compound	symmetry	system	functional	result	observed
orthorhombic LaBa$_{2}$Cu$_{3}$O$_{7}$	-	-	MACE-MPA-0 (machine-learned potential)	mean atomic volume 14.3 Å³ per atom	-
Ge	P43212	-	GFN1-xTB (tight binding)	mean atomic volume 22.4 Å³ per atom	volume 20.45 Å³/atom (diffraction)
InGaSe2	P4/mmm	-	r2SCAN+D3(BJ)	density of states within about 0.2 eV of the Fermi energy 0.360 states/eV per atom; mean Fermi velocity ⟨v$_{F}$⟩ 8.389 10⁵ m/s	-
GdCuAs2	P4/nmm	-	MACE-MPA-0 (machine-learned potential)	mean atomic volume 19.4 Å³ per atom	-
LiAuTaCl6	R3	at 0.5 GPa	LDA	mean atomic volume 20.5 Å³ per atom	-
TiNiSi$_{2}$	P4/mmm, tetragonal	+1.5% biaxial strain in the (001) plane	LDA	mean atomic volume 12.3 Å³ per atom	-
Hf2Zr2NbN5	I4/mmm	-	r²SCAN	calculated band-gap energy 0.00 eV	-
ordered Cd$_{0.5}$Zn$_{0.5}$S$_{0.5}$Se$_{0.5}$	R3m, rhombohedral	on the lattice of HgZnSSe	GGA-PBE	average nearest-neighbor distance 2.452 Å; average Cd-site bond length (4 nearest neighbors) 2.595 Å	-
ZnGeN$_{2}$	R$\bar{3}$m, rhombohedral	-	GGA-PBEsol	electron effective mass m* 0.43 m_0	-
GdTaO$_{4}$	P2/c, monoclinic	+4.5% biaxial strain in the (100) plane	SevenNet-l3i5 (machine-learned potential)	mean atomic volume 13.7 Å³ per atom	unstrained GdTaO4 (P2/c): volume 12.61 Å³/atom (diffraction)
ordered BaHg$_{0.5}$Zn$_{0.5}$O$_{2}$	P4/mmm, tetragonal	-2% biaxial strain in the (001) plane	MACE-MPA-0 (machine-learned potential)	softest optical mode frequency at q = 0 (negative if unstable) 51.83 cm^-1	-
RuPtNi$_{2}$Ge$_{4}$	Pm, monoclinic	+2.4% biaxial strain in the (001) plane, other dimensions held	GGA-PBE	density of states within about 0.2 eV of the Fermi energy 0.321 states/eV per atom	-
InGa$_{2}$N$_{2}$As	P3m1, trigonal	-3% biaxial strain in the (11-20) plane, other dimensions held	GGA-PBEsol	density of states within about 0.2 eV of the Fermi energy 0.108 states/eV per atom; ΔE vs. the undeformed cell 25.91 meV/atom; mean in-plane normal stress in the tension-positive convention -9.077 GPa	-
LiCu$_{2}$VO$_{3}$	Pnnm, orthorhombic	-	r²SCAN	largest on-site spin moment 1.460 μ_B	-
La$_{2}$VCrO$_{6}$	P4/mmm, tetragonal	-	GGA-PBE	density of states within about 0.2 eV of the Fermi energy 0.341 states/eV per atom; spin polarisation of the electronic states near the Fermi level 53.81 %; largest on-site spin moment 2.623 μ_B	-
ScGe$_{2}$SbTe$_{5}$	P3m1, trigonal	-1.6% uniaxial strain along [1-100]	rev-vdW-DF2	ΔE vs. the undeformed cell 1.504 meV/atom; uniaxial stress σ (positive in tension) -1.012 GPa	-